First-principles data

## Cu3(SeO3)2Cl2 (C2/m)
r²SCAN+U+rVV10 results
volume: 14.9 Å³/atom
measured: volume 15.19 Å³/atom (292 K, diffraction)

## K2CuMnBr6 (I4/m)
r²SCAN+U+rVV10 results
volume: 27.8 Å³/atom

## K3AgNp2S6 (C2/m)
r²SCAN+rVV10 results
volume: 25.5 Å³/atom

## tetragonal NbCr2B2 (I4/mmm, no. 139)
DFT (r2SCAN) results
volume: 10.2 Å³/atom

## tetragonal Nb4WSi3 (I4/mcm, no. 140)
DFT (r2SCAN) results
volume: 15.6 Å³/atom

## cubic La6FeBi2 (Fm-3m, no. 225)
r²SCAN+rVV10 results
volume: 30.6 Å³/atom

## antiperovskite Ti3TlC
DFT (r2SCAN) results
volume: 15.3 Å³/atom

## orthorhombic Na2PdSeS (Cmc21, no. 36)
DFT (r2SCAN) results
volume: 21.3 Å³/atom

## monoclinic CsSnH (P21/m, no. 11)
r²SCAN+rVV10 results
volume: 33.0 Å³/atom

## SrVCoP2 (I-4m2)
DFT (r2SCAN) results
volume: 17.9 Å³/atom

## hexagonal Sc2Sn (P63/mmc, no. 194)
DFT (r2SCAN) results
volume: 22.7 Å³/atom

## La4Co3 (R-3m)
DFT (r2SCAN) results
volume: 25.1 Å³/atom